Compound	Space group	Case	measured	Method	Remark	Result
TiS3	Cmcm, orthorhombic	-	TiS3 (P21/m): hole mass = 0.95 m_e (along b, nano-ARPES)	r²SCAN+D3(BJ)	-	orientationally averaged effective hole mass (harmonic average) 0.679 m_e
BaCa2LaAg4	R-3m, rhombohedral	substitutional strontium impurity at the barium site, 1 of 4 replaced	-	SOGGA	-	D(E) averaged from about 0.4 eV below to about 0.4 eV above EF 0.713 states/eV per atom
Cd3Se2Te	I-4m2, tetragonal	neutral vacant selenium site, 30-atom supercell	-	HSE06	-	mean outward relaxation of the nearest neighbours around the defect -0.284 Å; largest atomic shift in the host crystal 0.690 Å
CdCr2S4	I4_1/amd, tetragonal	-	CdCr2S4 (spinel, Fd-3m): optical gap = 1.6 eV (300 K, approximate)	r²SCAN+rVV10	-	calculated largest spacing between adjacent energy levels near the Fermi level 1.265 eV; calculated energy gap between occupied and unoccupied states 1.265 eV
(11-20)-oriented Mg2Pd3Sb surface	P-3m1, trigonal	9.1 Å thick	-	r²SCAN+D3(BJ)	-	D(E) averaged from about 0.2 eV below to about 0.2 eV above EF 0.332 states/eV per atom
Hf4MoGe3	C2/c, monoclinic	substitutional zinc impurity at the germanium site (next to 2 Ge and 8 Hf), 1 of 12 replaced	-	HSE06	doubtful: it includes the strain energy of another functional's geometry	ΔE_sub 1.23 eV
rhombohedral Bi2Se3	R-3m	C substituting for Se (3-fold site), 16.7% C	undoped Bi2Se3 (tetradymite, R-3m): band gap = 0.27 eV (298 K)	LDA (VWN)	-	calculated largest spacing between adjacent energy levels near the Fermi level 0.225 eV; calculated energy gap between occupied and unoccupied states 0.000 eV
(010)-oriented Cu2ZnSiS3Se surface	Cm, monoclinic	3.7 Å thick	-	HSE06	-	VBM depth below vacuum 6.29 eV
CuCNS	P6_3mc, hexagonal	substitutional selenium impurity at the nitrogen site, 1 of 8 replaced	undoped CuCNS (P63mc): band gap = 3.6 eV	M05-2X	doubtful: the run may have ended in a false, metastable or unconverged electronic or spin state	calculated largest spacing between adjacent energy levels near the Fermi level 2.212 eV
In2TeSe	R-3m	-	-	GAM	-	cell volume per atom 31.7 Å3/atom
V2Al3	P4132	(110) surface, 9.4 Å film	-	WC	doubtful: it includes the strain energy of another functional's geometry	surface energy σ 2.18 J/m2
YTiF6	Fm-3m, cubic	-	-	r²SCAN	-	formation enthalpy -3.98 eV/atom
Mg2CdZnSe4	Cm, monoclinic	-	-	PBEsol	-	transverse elastic wave velocity in the polycrystal 1.946 km/s; θD from the mean sound velocity 221.1 K
Ti2Pd2AlSb	I-42d, tetragonal	substitutional gold impurity at the palladium site, 1 of 8 replaced	-	PBEsol+DMFT	-	long-time d-shell moment in the paramagnet (maximum over sites) 0.177 μ_B; largest instantaneous d-shell moment m_inst 1.643 μ_B
(11-20)-oriented RhAuSn2 surface	P-3m1, trigonal	10.4 Å thick	-	PBEsol	-	D(E) averaged from about 0.2 eV below to about 0.2 eV above EF 0.481 states/eV per atom
alpha-BaCu2S2	-	-	a = 9.308, b = 4.061, c = 10.408 Å (diffraction, on the paper's own axes)	r²SCAN	-	a-axis lattice constant 9.239 Å; unit-cell parameter b 4.027 Å; unit-cell parameter c 10.35 Å; mass density 5.666 g/cm³; nearest-neighbor distance averaged over all atoms 2.502 Å; minimum nearest-neighbour distance 2.341 Å
ZrNbRuC	P-6m2	Ti substituting for Nb, 1 in 8	-	r²SCAN+SOC	doubtful: it includes the strain energy of another functional's geometry	ΔE_sub -0.48 eV
Pd2Sn	P-62m	Pb substituting for Sn (11-fold site), 11.1% Pb	-	r²SCAN+SOC	doubtful	D(E) averaged from about 0.4 eV below to about 0.4 eV above EF 0.288 states/eV per atom
Sc2HfNbGe2	P-4m2, tetragonal	-	-	PBEsol+DMFT	-	long-time d-shell moment in the paramagnet (maximum over sites) 0.130 μ_B; largest instantaneous d-shell moment m_inst 1.733 μ_B; quasiparticle mass renormalisation 1.032
W2Mo	-	(101) film, about 12 Å thick ({310} on the underlying cubic axes), with Cr for the outermost W	-	PBEsol	-	D(E) averaged from about 0.2 eV below to about 0.2 eV above EF 0.827 states/eV per atom; spin polarisation near the Fermi level 18.45 %; maximum local spin moment 1.738 μ_B
(110)-oriented Mg2SeTe surface	P4/mmm, tetragonal	17.1 Å thick	-	PBEsol	-	CBM depth below vacuum 4.15 eV
TaSnS2Se2	P-3m1, trigonal	substitutional antimony impurity at the sulfur site, 1 of 8 replaced	-	HSE06+D3(BJ)	-	D(E) averaged from about 0.4 eV below to about 0.4 eV above EF 0.271 states/eV per atom
Mg2Ni3B	R-3m, rhombohedral	neutral vacant magnesium site, 24-site supercell, all Δμ = 0 relative to the elemental phases	-	r²SCAN-L	doubtful: it includes the strain energy of another functional's geometry	defect formation enthalpy ΔHf 1.42 eV
In3GaAs4	P-4m2, tetragonal	neutral indium on the gallium site, 32-site supercell, all Δμ = 0 relative to the elemental phases	-	PET-OMat-S (machine-learned potential)	-	defect formation enthalpy ΔHf 0.09 eV
Cd2Zn3Se5	R3m, rhombohedral	neutral vacant selenium site (site 4 of 5), 40-site supercell, all Δμ = 0 relative to the elemental phases	-	PBEsol+D3	doubtful: it includes the strain energy of another functional's geometry	defect formation enthalpy ΔHf 2.97 eV
Co4Cu	-	(110)-oriented film, parent-cubic {210} orientation, thickness of about 12 Å, with replacement of the outermost cobalt by ruthenium	-	PBEsol	-	calculated bandgap energy 0.00 eV
(100)-oriented La5FeAg2 surface	Pbam, orthorhombic	9.1 Å thick	-	PET-OMat-S (machine-learned potential)	-	surface energy σ 0.43 J/m2
(10-11)-oriented Sn4Bi2P surface	R-3m, rhombohedral	3.7 Å thick	-	r²SCAN+rVV10	-	D(E) averaged from about 0.2 eV below to about 0.2 eV above EF 0.429 states/eV per atom
Si13C	Imm2, orthorhombic	neutral vacant silicon site (site 4 of 7), 28-atom supercell	-	LDA	-	calculated energy gap between occupied and unoccupied states 0.000 eV
Ta3B2	P4/mbm, tetragonal	substitutional gold impurity at the tantalum site (12-fold site), 1 of 18 replaced	-	r²SCAN+SOC	-	D(E) averaged from about 0.4 eV below to about 0.4 eV above EF 0.281 states/eV per atom
(001)-oriented TiAs surface	P2_13, cubic	7.5 Å thick	-	r²SCAN+SOC	-	electron work function 4.02 eV
VTaO4	P2_1/c, monoclinic	-	-	LDA	-	net magnetic moment μ 0.33 μB/atom